1. rhombohedral HgZn<sub>6</sub>Se<sub>3</sub>Te<sub>4</sub> [R3m]: DFT (r2SCAN) volume 27 Å³ per atom
2. monoclinic NbBiO<sub>4</sub> [C2/c]: DFT-PBEsol hole effective mass (harmonic mean over directions) 0.690 m₀, VRH shear modulus G 55.82 GPa, Young's modulus (Voigt–Reuss–Hill average) 148.4 GPa, Poisson's ratio (Hill) 0.329, polycrystalline longitudinal sound velocity 5.307 km/s
3. rhombohedral Al<sub>4</sub>GaAsSb<sub>4</sub> [R3m], -1.5% isotropic strain within the (0001) plane: DFT-PBEsol (remark: without LO-TO splitting) ω<sub>max</sub>(Γ) 355 cm-1
4. cubic Zn<sub>4</sub>ScCa [F-43m], same cell size and shape as CaYZn<sub>4</sub>: hybrid DFT (HSE06) calculated energy band gap 0.0 eV
5. rhombohedral AlIn<sub>4</sub>Sb<sub>5</sub> [R3m]: PET-OMAD-S (machine-learned potential) volume 33 Å³ per atom
6. KAu2PSe4 [I222]: DFT-PBEsol average electron effective mass 0.65 m₀
7. tetragonal AgCaPO<sub>4</sub> [I-4]: DFT-PBEsol (remark: without LO-TO splitting) ω<sub>max</sub>(Γ) 985 cm-1
8. A15 SnNb<sub>3</sub> [Pm-3n], under uniaxial strain of +1.6% in the [001] direction: DFT-PBEsol volume 18 Å³ per atom [experimental value: unstrained SnNb3 (Pm-3n): volume 18.64 Å³/atom (diffraction)]
9. SrPb2SnTe4 [P2/m]: SevenNet-l3i5 (machine-learned potential) (remark: without LO-TO splitting) ω<sub>max</sub>(Γ) 109 cm-1
10. tetragonal CsHSe [I4mm]: GLLB-SC average electron effective mass 0.47 m₀
11. tetragonal SnAg<sub>4</sub>Sb [P4/mmm], +0.5% isotropic strain within the (110) plane: DFT (r2SCAN) DOS within ~0.2 eV of E<sub>F</sub> 0.335 states/eV per atom, total energy per atom referenced to zero strain 0.285 meV atom⁻¹, average of the two in-plane principal stresses (tension taken as positive) 0.446 GPa
12. KTlI2 [R3m], +3% uniaxial strain along [11-20]: hybrid DFT (HSE06) (remark: without LO-TO splitting) ω<sub>max</sub>(Γ) 101 cm-1